DFT results

## O4 V1 Zn2 [Imma]
r2SCAN results
G: 61 GPa
tensile modulus: 166 GPa

## O6 Si2 Zr1 [C2/c]
r2SCAN results
net magnetic moment μ: 0.00 μB per atom

## Al4 Co1 Fe3 [P4/mmm], (103) surface
r2SCAN results
surface energy: 2.24 J/m²

## Pd4 Ti1 Zn3 [I4/mmm]
r2SCAN results
calculated band gap: 0.00 eV

## trirutile MgSb$_{2}$O$_{6}$
HSE06 results
mean atomic volume: 11.2 A^3/atom
experimental value: volume = 10.97 Å³/atom (diffraction)

## Cu2 Ge1 S3 [Imm2]
the study of doping limits (r2SCAN, against HSE06's band edges) results
E$_{F}$ − E$_{V}$ at the p-type doping limit: -0.92 eV
E$_{CBM}$ − E$_{pin}$ for n-type doping: -0.13 eV

## Ru1 Sb2 Zr5 [I4/mcm]
r2SCAN results
formation energy: -0.66 eV per atom

## La5Pd3 [I4/mcm]
r2SCAN results
crystal density: 7.51 g/cm^3
energy relative to competing phases: 77 meV/atom
energy of cohesion: 4.57 eV per atom
electronic density of states at the Fermi level N(E$_{F}$): 1.20 per eV per atom

## N4 Ta1 Ti3 [R-3m]
r2SCAN results
K$_{0}$: 306 GPa

## C5 Sc4 Ta2 [P2/m]
r2SCAN results
mean atomic volume: 13.1 A^3/atom

## Nb3 Ni2 Si1 [Cmcm]
r2SCAN results
mean atomic volume: 14.8 A^3/atom

## Be3 Mg1 Te4 [P-4m2]
an optimally tuned hybrid (PBE-based) results
optimally tuned short-range exact-exchange fraction: 41.3 %
WF spread Ω for the orbital used to tune the hybrid: 2.85 Å²

## Ga2 O2 Sc1 [R-3m]
r2SCAN results
crystal density: 4.76 g/cm^3
energy relative to competing phases: 197 meV/atom
energy of cohesion: 5.16 eV per atom
electronic density of states at the Fermi level N(E$_{F}$): 0.16 per eV per atom

## O2 Pb1 Y2 [I4/mmm], (105) surface
r2SCAN results
remark: on (105), next to Pb and Y
energy barrier for H$_{2}$ dissociation from the molecularly adsorbed state (r²SCAN): 0.11 eV
r2SCAN transition-state energy for H$_{2}$ dissociation: -0.01 eV

## Zr2O3 [P-4m2]
r2SCAN results
crystal density: 6.79 g/cm^3
energy relative to competing phases: 24 meV/atom
energy of cohesion: 7.35 eV per atom
electronic density of states at the Fermi level N(E$_{F}$): 0.13 per eV per atom

## Al1 Co1 Fe4 [P4/mmm], (110) surface
r2SCAN results
electron work function: 4.81 eV

## B1 C1 Ti2 [Pmma]
r2SCAN results
mean atomic volume: 10.6 A^3/atom

## Ba8 Sb2 Se5 [I4/mmm]
HSE06+D3 results
calculated band gap: 0.00 eV

## Ba1 Pt1 [P6$_{3}$/mmc]
r2SCAN results
mean atomic volume: 30.5 A^3/atom
experimental value: volume = 30.01 Å³/atom (293 K, diffraction)

## BaSrMn2O5 [Pbam]
r2SCAN+U results
net magnetic moment μ: 0.00 μB per atom

## Be3 Mg1 S6 Zn2 [Pna2$_{1}$]
HSE06 results
calculated band gap: 4.83 eV

## Ho1 Ni4 Zn1 [F-43m]
r2SCAN results
remark: 4f moments left out
net magnetic moment μ: 0.00 μB per atom

## Hf1 Se4 Tl4 [P-1]
r2SCAN+rVV10 results
net magnetic moment μ: 0.00 μB per atom

## B2 Cu3 O6 [I-4]
r2SCAN+U+rVV10 results
crystal density: 4.48 g/cm^3
energy relative to competing phases: 62 meV/atom